Calculated properties

According to PBEsol, B2 Ga1 N4 Sc1 (space group Cmmm, #65) has a lowest ω_opt(Γ) (< 0 if imaginary) of -738.7 1/cm.
At the PET-OMAD-S (machine-learned potential) level, Ge3SiO8 (space group C2/m) (remark: without LO-TO splitting) shows a maximum zone-center phonon frequency (no LO-TO splitting) of 834 1/cm.
At the PBEsol level, γ-MgH2 (space group Pbcn, #60) (initial structure: Pbcn) shows a calculated band gap of 3.40 eV.
According to PET-OMat-S (machine-learned potential), In2AlGaS4 (space group Cm) has an average volume per atom of 24.9 Å³ per atom.
According to DD-RSH-CAM, Sn1 Sr4 Te5 (space group I4/mmm, #139) (uniaxial strain ∥ [001]: +1.5%) has a calculated band gap of 1.20 eV.
According to HSE06, ilmenite ZnSnO3 (remark: without LO-TO splitting) has a maximum zone-center phonon frequency (no LO-TO splitting) of 646 1/cm.
At the r²SCAN level, Au2SbAsS4 (space group P1) (-3% biaxial strain in the (010) plane, other dimensions held) shows a low-frequency dielectric constant of 21.2.
According to MACE-MPA-0 (machine-learned potential), B4 Y1 Zr1 (space group P6/mmm, #191) (SL with (m, n) = (2, 2)) has a ΔEf of -0.80 eV/atom.
According to MACE-MPA-0 (machine-learned potential), Br3 Cl3 K2 Te1 (space group Cm, #8) has a lowest ω_opt(Γ) (< 0 if imaginary) of -31.09 1/cm.
According to PET-OMat-S+D3(BJ) (machine-learned potential), B1 Ga1 In2 P4 (space group Pm, #6) has an average volume per atom of 19.9 Å³ per atom.
At the PBEsol level, Rb2GaAlO4 (space group I-4) shows an electron effective mass of 0.37 mₑ.
At the evGW@r²SCAN level, O4 Sb1 Ta1 (space group I4_1/a, #88) shows a calculated minimum direct band gap of 3.950 eV. Measurements on O4 Sb1 Ta1 (Pna21) find a band gap of 3.7 eV (powder, diffuse reflectance).